First-principles data

According to DFT (LDA), Li2BaMg2Si2 (R-3m) has a volume of 21.3 Å3/atom. Experiment gives it a volume of 22.52 Å³/atom (293 K, diffraction).